DFT results

## Ta3As5 (Pmmm), at 12 GPa
PBEsol results
volume: 16 Å³ per atom

## TiMoN2O2 (C2/m)
PET-OMat-S (machine-learned potential) results
volume: 13 Å³ per atom

## AgCu2Sn (R3m)
r2SCAN results
volume: 16 Å³ per atom

## ordered TiS1.5Se0.5 (P3m1)
GFN1-xTB (tight binding) results
remark: doubtful: it relaxed to a cell whose proportions differ from the given one's by over 8%
volume: 18 Å³ per atom

## silicon dioxide (C2/c), +1.5% uniaxial strain along [001]
non-SCC DFTB (tight binding) results
volume: 14 Å³ per atom
observed: unstrained SiO2 (C2/c): volume 17.22 Å³/atom (diffraction)

## W6ZnSiSe6 (P-6), at 6 GPa
PBE results
volume: 18 Å³ per atom

## LuYO3 (P3m1)
PBE results
volume: 13 Å³ per atom

## Hf2ZrTiO8 (Cm), at 8 GPa
PET-OMat-S (machine-learned potential) results
volume: 13 Å³ per atom

## 4H-BaRuO3 (P63/mmc)
PET-MAD-S 1.6 (machine-learned potential) results
volume: 13 Å³ per atom
observed: BaRuO3 (R-3m): volume 13.78 Å³/atom (diffraction)

## AuBiAsCl (R3m)
PBEsol results
volume: 25 Å³ per atom

## H2NiO2 (P-3m1), +0.75% biaxial strain in the (0001) plane
rev-vdW-DF2 results
volume: 8 Å³ per atom
observed: unstrained H2NiO2 (P-3m1): volume 7.80 Å³/atom (293 K, diffraction)

## NaBaTiBiO6 (F-43m), +1% uniaxial strain along [001]
PBEsol results
volume: 13 Å³ per atom

## alpha-ferrous sulphate, spins alternating (001) planes
PBE results
volume: 12 Å³ per atom
observed: FeSO4 (Pnma): volume 11.81 Å³/atom (293 K, diffraction)

## ScAlN2 (C2/m)
LDA results
volume: 10 Å³ per atom

## PtMg2 (Fm-3m)
PBEsol results
volume: 20 Å³ per atom

## Na4TeO5 (P-1), +3.6% biaxial strain in the (001) plane
MACE-MPA-0 (machine-learned potential) results
volume: 14 Å³ per atom
observed: unstrained Na4TeO5 (P-1): volume 11.88 Å³/atom (diffraction)